- PdNiSi (P-62m, hexagonal): r²SCAN a 6.079 Å, c-axis length 3.503 Å, mass per unit volume 8.585 g/cm3, avg. NN distance rNN 2.356 Å, average nearest-neighbor distance around Pd (CN = 11) 2.651 Å
- MgO (magnesium monoxide) (R-3m, rhombohedral), neutral O self-interstitial (O_{i}), -2.4% biaxial strain in the (111) plane, 32-atom supercell: PBE maximum host-atom displacement Δr_max 0.688 Å
- HfZrO4 (hafnium zirconate) (Pmmn, orthorhombic), (100) facet, 7.2 Å thick film: HSE06@PBE CBM depth below vacuum 1.69 eV
- VWN2 (Imm2, orthorhombic): PBE density of states N(E) averaged over approximately EF ± 0.2 eV 0.527 states/eV per atom, average Fermi velocity 3.843 10⁵ m/s, polycrystalline shear modulus in the Voigt-Reuss-Hill approximation 231.0 GPa, E_VRH 569.8 GPa, ν (Hill average) 0.233, longitudinal sound velocity vl (polycrystalline) 7.617 km/s
- K2Te (dipotassium telluride) (Immm, orthorhombic), ε_biaxial = +1%, strain plane (110): PBE calculated maximum bandgap in the neighbourhood of the Fermi energy 2.093 eV, calculated highest occupied to lowest unoccupied eigenvalue gap 2.093 eV
- Hf2TiGeO8 (P1, triclinic): mBJ calculated band-gap energy 4.06 eV
- Sn3Se5S (R3, rhombohedral), two-dimensional crystal, layer count 2: PBE+D3(BJ) avg. NN distance rNN 2.667 Å, thickness excluding van der Waals radii 9.204 Å, mean interlayer spacing ⟨d⟩ 5.993 Å
- Si3Ge3N8 (C2, monoclinic): r²SCAN longitudinal sound velocity vl (polycrystalline) 9.461 km/s, aggregate shear-wave velocity VS 5.363 km/s, elastic-constant Debye temperature TD 813.9 K
- Sn3Si2C4Ge (P1, triclinic): PBEsol (remark: doubtful: it includes the strain energy of another functional's geometry) E_form 0.47 eV/atom
- SrAgSeF (P4/nmm, tetragonal): r2SCAN+D3(BJ) (remark: doubtful: it includes the strain energy of another functional's geometry) E_form -2.28 eV/atom
- Al2PAs(11-20) (R3m, rhombohedral), 7.9 Å thick film: PBE CBM depth below vacuum 4.33 eV
- Mg4Sn3SiN8 (P3m1, trigonal): PBE (remark: doubtful) elastic stiffness coefficient c44 53.75 GPa, ν (Hill average) 0.287, longitudinal sound velocity vl (polycrystalline) 6.642 km/s, aggregate shear-wave velocity VS 3.632 km/s, elastic-constant Debye temperature TD 506.4 K
- SrGe2 (strontium digermanide) (P-3m1, trigonal), (11-20) facet, 4.1 Å thick film: LDA work function Φ 3.80 eV
- Zn3STe2 (Cm, monoclinic): PET-MAD-S 1.6 (machine-learned potential) bulk modulus 54 GPa
- GaAl2As3 (Imm2), (010) surface, 6.1 Å film: PET-MAD-S 1.6 (machine-learned potential) surface energy per unit area 0.91 J m-2
- GeS2 (germanium disulphide), two-dimensional crystal: PBEsol ionisation energy 5.58 eV
- ScTaNb2Re2 (Imm2): PBE cell volume per atom 18.1 Å³/atom
- CdHfO3 (cadmium hafnate) (R32, rhombohedral), neutral Cd self-interstitial (Cd_{i}), 30-atom host supercell, chemical potentials taken from the elemental phases: PBE (remark: doubtful) ΔEf 3.45 eV
- HfZr3(0001) (P63/mmc, hexagonal), 5.1 Å thick film: PBEsol surface energy per unit area 1.71 J m-2
- Cu2InAl3(110) (Fmm2, orthorhombic), 4.3 Å thick film: PBEsol (remark: doubtful) density of states N(E) averaged over approximately EF ± 0.2 eV 0.558 states/eV per atom
- vacancy-ordered double perovskite cesium hexachlorotellurate(IV): MACE-MPA-0 (machine-learned potential) cell volume per atom 36.0 Å³/atom; vs experiment: volume = 31.65 Å³/atom (diffraction)
- Li2Mo6P3Cl3 (Pm, monoclinic), neutral Mo monovacancy (V_{Mo}) (site 2 of 6), 28-atom host supercell, chemical potentials taken from the elemental phases: PET-OMat-S+D3(BJ) (machine-learned potential) ΔEf 1.13 eV
- Si2GeC (P-4m2, tetragonal): r²SCAN (remark: doubtful: the cell and its end members may not have kept one structure) excess enthalpy over a mechanical mixture of F-43m SiGe and F-43m SiC 454.4 meV/atom
- VPtNi(100) (Imm2, orthorhombic), 5.3 Å thick film: PBEsol work function Φ 4.74 eV
- PdNiSn2 (Pmn21, orthorhombic): PBEsol cell volume per atom 17.7 Å³/atom
- wurtzite GaAs (P63mc), (10-10) surface, 10.3 Å film: LDA surface energy per unit area 0.68 J m-2; vs experiment: GaAs (F-43m): surface energy = 0.76 J/m² ((110) face, fracture surface energy)
- BSb (boron antimonide), neutral Sb monovacancy (V_{Sb}) in a sheet, supercell size: 32 atoms: PBEsol work function Φ 4.85 eV
- Bi2InSbTe6 (Cm, monoclinic), two-dimensional crystal, layer number N = 1: PBE+D3(BJ) energy of cleavage 0.45 J m-2
- Li5CuCl6 (P3m1, trigonal), neutral Cl monovacancy (V_{Cl}) (site 4 of 6), 36-atom host supercell, chemical potentials taken from the elemental phases: PBE ΔEf 4.20 eV
- WMoTe4 (P21/m), Sb substituting for Te (site 1 of 4), 12.5% Sb: r2SCAN+rVV10 density of states N(E) averaged over approximately EF ± 0.4 eV 0.297 states/eV per atom
- NiAuSn8 (C222, orthorhombic): SevenNet-0 (machine-learned potential) cell volume per atom 24.8 Å³/atom
- Bi2O2S (bismuth oxysulphide) (I4/mmm, tetragonal), (100) facet, 3.8 Å thick film: LDA surface energy per unit area 0.54 J m-2